{"compound": "FeSe", "space_group": "P4/nmm", "method": "r²SCAN+rVV10", "remark": "doubtful", "density of states within about 0.2 eV of the Fermi level [states/eV per atom]": 0.721, "mean Fermi velocity [10⁵ m/s]": 2.561}
{"compound": "RuPt", "space_group": "P-6m2", "system": "-1.5% biaxial strain in the (11-20) plane", "method": "LDA", "density of states within about 0.2 eV of the Fermi level [states/eV per atom]": 1.327, "mean Fermi velocity [10⁵ m/s]": 3.641}
{"compound": "NiTi austenite", "method": "LDA", "density of states within about 0.2 eV of the Fermi level [states/eV per atom]": 1.391, "mean Fermi velocity [10⁵ m/s]": 3.425}
{"compound": "L10 FePd", "space_group": "P4/mmm", "method": "PBEsol", "density of states within about 0.2 eV of the Fermi level [states/eV per atom]": 0.632, "spin polarisation near the Fermi level [%]": -57.60, "shear modulus (Hill average) [GPa]": 90.78, "Young's modulus (Hill average) [GPa]": 236.0, "largest spin moment on one atom [μB]": 2.869, "energy relative to the CuPt type structure [meV/atom]": -76.02, "experiment": "ordered moment = 3.01 μB (for Fe, extrapolated from room temperature to 0 K, by neutron diffraction)"}